First-principles data

rev-vdW-DF2 gives SbOBr3 [C2/m] a formation energy of -0.78 eV/atom. PBEsol gives Ge<sub>2</sub>Ni<sub>2</sub>Np [I4/mmm] (remark: not the ground state; doubtful) a net magnetic moment μ of 0.74 μ_B/atom. GW (G0W0 from HSE06) predicts that Ga<sub>2</sub>InSe<sub>2</sub>Te [P3m1] has a calculated min. direct gap of 1.247 eV. PBEsol predicts that NbO<sub>5</sub>Ta [Pm] (under biaxial strain of +0.8% in the (001) plane) (remark: doubtful) has an orientationally averaged effective hole mass (harmonic average) of 2.169 m_0. r2SCAN+SOC predicts that BiLi<sub>6</sub>O<sub>8</sub>Ta [Fmm2] (uniaxial strain ε = -3% along [010]) has an atomic volume of 9.6 Å^3/atom. r2SCAN+D3(BJ) gives C3H6O [P21/c] (at 6 GPa) (remark: doubtful) an electron band mass of 2.47 m_0. PBEsol+D3 gives Ga2S3 [I41md] (-1% uniaxial strain along [001]) an orientationally averaged effective hole mass (harmonic average) of 0.691 m_0. rVV10 predicts that C5H4Br2OS2 [C2/c] has a VRH shear modulus G of 8.15 GPa, an isotropic Young's modulus in the Voigt–Reuss–Hill (VRH) scheme of 20.76 GPa and a Poisson's ratio ν<sub>H</sub> in the Hill approximation of 0.273. r2SCAN gives Zr4Ti2MoBi [Amm2] a DOS near E<sub>F</sub> (about ±0.2 eV) of 0.750 states/eV per atom. PBEsol predicts that AlLuN<sub>4</sub>O<sub>2</sub>Ta<sub>2</sub> [Fmm2] has a formation energy of -1.52 eV/atom. PET-OMAD-S (machine-learned potential) predicts that LaZnAlGaGe [P4mm] has a formation energy of -0.44 eV/atom. HSEsol predicts that Ru3RhCo6 [P3m1] (+4.5% uniaxial strain along [1-100]) has a DOS near E<sub>F</sub> (about ±0.2 eV) of 0.476 states/eV per atom, a degree of spin polarisation around E<sub>F</sub> of -16.68 % and a max. atomic spin moment m<sub>s</sub> of 2.208 Bohr magnetons. rVV10 gives C<sub>6</sub>H<sub>9</sub>N<sub>3</sub>S<sub>2</sub> [P2<sub>1</sub>] a calculated min. direct gap of 1.647 eV. HSE06 gives AsTa [I4<sub>1</sub>md] (shear strain of +3.6% between the [110] and [001] directions) a strain energy of 6.050 meV atom⁻¹ and a shearing stress (τ) of 3.380 GPa. HSE06 gives Br<sub>12</sub>OsS<sub>2</sub> [C2/m] (at 1 GPa) a net magnetic moment μ of 0.13 μ_B/atom. LDA gives L12 Co<sub>3</sub>Ti a net magnetic moment μ of 0.11 μ_B/atom. PBEsol predicts that Ge<sub>4</sub>PbSi<sub>10</sub>Sn [Amm2] (+1.5% equibiaxial strain in (010), other strain components zero) has a calculated min. direct gap of 0.248 eV. HSE06 predicts that Cl<sub>2</sub>I<sub>2</sub>K<sub>2</sub>Mg [I4/mmm] (at 1.5 GPa) has a K<sub>0</sub> of 26 GPa. BEEF-vdW predicts that Mg<sub>2</sub>MnSe<sub>3</sub> [Imm2] (at 4 GPa) has a net magnetic moment μ of 0.83 μ_B/atom. PET-MAD-S 1.6 (machine-learned potential) gives BiLaSbY [R3m] (uniaxial strain ε = +1% along [11-20]) an atomic volume of 33.5 Å^3/atom. r2SCAN+D3(BJ) predicts that EuRuAs [P4/nmm] has a lowest optical-branch frequency at the BZ center (negative for an imaginary mode) of 93.07 cm⁻¹. vdW-DF2 predicts that In<sub>2</sub>Ir [Fm-3m] (cell parameters taken from IrPb<sub>2</sub>) has a DOS near E<sub>F</sub> (about ±0.2 eV) of 0.670 states/eV per atom, a mean Fermi velocity ⟨v<sub>F</sub>⟩ of 6.082 10⁵ m/s, a VRH shear modulus G of 14.31 GPa, an isotropic Young's modulus in the Voigt–Reuss–Hill (VRH) scheme of 36.32 GPa, a c<sub>11</sub> of 53.03 GPa and a c<sub>12</sub> of 12.89 GPa. SevenNet-l3i5 (machine-learned potential) gives Al<sub>3</sub>CoHf<sub>3</sub>Pt<sub>2</sub> [P-62m] a K<sub>0</sub> of 151 GPa. LDA+U predicts that CdO<sub>3</sub>Ti [P-1] (cell parameters taken from CuTiO<sub>3</sub>) has a calculated min. direct gap of 3.020 eV. In experiments on unstrained CdO3Ti (Pnma), the band gap is 2.8 eV (powder, diffuse reflectance).